Computed values

[r2SCAN meta-GGA] C2 Nb1 [P63/mmc]: V/N = 9.2 Å³ per atom
[DFT (PBEsol)] Mn2 O6 Sn1 Zn1 [R3], neutral V_Mn (site 1 of 2), 40-site supercell, all Δμ = 0 relative to the elemental phases: formation enthalpy = 1.87 eV
[r2SCAN meta-GGA] Cu1 Hf1 P2(100) slab [P4/nmm], t_film = 10.6 Å: electronic density of states near the Fermi level (within about 0.2 eV) = 0.332 states/eV per atom
[r2SCAN meta-GGA] TiTa4NbC6 [P3m1]: a = 3.145 Å, c-axis lattice parameter = 15.38 Å
[DFT (PBEsol)] Hf1 N6 Ti1 Zr4 [P3m1], O_N (site 1 of 6), 1 in every 18 substituted: electronic density of states near the Fermi level (within about 0.4 eV) = 0.342 states/eV per atom
[r2SCAN meta-GGA] half-Heusler ScPtSn(110) slab, t_film = 6.7 Å: surface energy per unit area = 1.39 J m-2
[HSE06+D3] HgHI [P1], sheet, 1 layer: electron band mass = 0.30 m₀
[DFT (PBEsol)] Ge9 Pd25 [P-3]: electronic density of states near the Fermi level (within about 0.4 eV) = 0.437 states/eV per atom
[HSE06 hybrid DFT] 2H-WSe2: calculated largest E_g near the Fermi energy = 1.513 eV, calculated energy gap between occupied and unoccupied states = 1.513 eV; vs expt.: band gap 1.23 eV
[DFT (PBEsol)] Ag1 Al1 Mg6(100) slab [I4/mmm], t_film = 11.2 Å: electron work function = 3.74 eV
[MVS] Hf2Sn2S3Se5 [P3m1]: calculated largest E_g near the Fermi energy = 1.157 eV, calculated energy gap between occupied and unoccupied states = 1.157 eV
[rVV10] Pt1 S2 Se4 Sn2 [P3m1], As_S (next to 3 Pt), 1 in every 8 substituted: substitution energy = 0.43 eV
[HSEsol] Cd1 Hg4 S5(010) slab [Cm], t_film = 6.2 Å: E_vac − E_CBM = 4.35 eV
[MS-B86bl] Al3 Mo1 Sc2 [R-3m], neutral V_Sc, 24-atom simulation cell: electronic density of states near the Fermi level (within about 0.4 eV) = 0.688 states/eV per atom
[DFT (PBEsol)] MgCu2SiS4 [I-42m]: V/N = 18.3 Å³ per atom; vs expt.: MgCu2SiS4 (Pmn21): volume 18.83 Å³/atom (293 K, diffraction)
[PET-MAD-S 1.6 (machine-learned potential)] Al2 Ga4 P3 Sb3 [Pm], B_Ga (next to 1 P and 3 Sb), 1 in every 8 substituted: substitution energy = 1.18 eV